r²SCAN predicts that Ir2Si3 in P-3m1 has a ρ of 10.75 g/cc, a nearest-neighbor distance averaged over all atoms of 2.410 Å, an a-axis lattice constant of 4.026 Å, a cell parameter along the c axis of 5.156 Å and an average nearest-neighbor distance at the 11-coordinate Ir site of 2.637 Å. r²SCAN gives 2H-cuprous aluminate in P63/mmc (+1% biaxial strain in the (11-20) plane) (remark: without LO-TO splitting) a maximum zone-center phonon frequency (no LO-TO splitting) of 849 cm^-1. Experiment gives unstrained CuAlO2 (rhombohedral delafossite, R-3m) a highest zone-centre phonon of 767.2 cm⁻¹ (Raman spectroscopy). r²SCAN gives ordered In0.125Ga0.375Al0.5N in R3m a softest optical mode frequency at q = 0 (negative if unstable) of 56.60 cm^-1, an average electronic part of the relative permittivity of 5.051 and a polarization-averaged long-wavelength refractive index of 2.247. r2SCAN+D3(BJ) gives CuIrSnS4 in Imma a computed bandgap energy of 0.94 eV. HSE predicts that Cu2Ni in Cmcm (on the lattice of Cu2Al) has a density of states N(E) averaged over approximately E_F ± 0.2 eV of 0.251 states/eV per atom. CAM-B3LYP predicts that LuScB2O6 in R-3 (+1% uniaxial strain along [0001]) has a softest optical mode frequency at q = 0 (negative if unstable) of 141.8 cm^-1. GGA-PBEsol predicts that ordered Ga0.25Al0.75P0.75Sb0.25 in Amm2 (remark: without LO-TO splitting) has a maximum zone-center phonon frequency (no LO-TO splitting) of 412 cm^-1. GGA-PBEsol gives InBi in P63mc a K_0 of 36 GPa. GGA-PBEsol predicts that ordered In0.25Ga0.5Al0.25As in Pmm2 (+1.6% biaxial strain in the (100) plane) has a total energy per atom referenced to zero strain of 5.203 meV per atom and an average in-plane normal stress (+ tensile, − compressive) of 2.136 GPa. rSCAN predicts that manganese aluminum (MnAl) in Pm-3m (+0.8% biaxial strain in the (110) plane) has a density of states N(E) averaged over approximately E_F ± 0.2 eV of 0.465 states/eV per atom, an average v_F of 5.743 10⁵ m/s, a spin polarization ratio near the Fermi energy of -51.84 % and a maximum local spin moment of 3.525 μ_B. As measured, unstrained MnAl (τ, P4/mmm) has an ordered moment of 1.94 μB (for Mn). DFT-LDA predicts that CaCd3 in Pm-3m has a density of states N(E) averaged over approximately E_F ± 0.2 eV of 0.574 states/eV per atom and an average v_F of 7.888 10⁵ m/s. HSEsol gives Rh5Pt in P4/mmm (on the lattice of Pd5Pt) (remark: doubtful: it relaxed to a cell whose proportions differ from the given one's by over 8%) a density of states N(E) averaged over approximately E_F ± 0.2 eV of 1.036 states/eV per atom.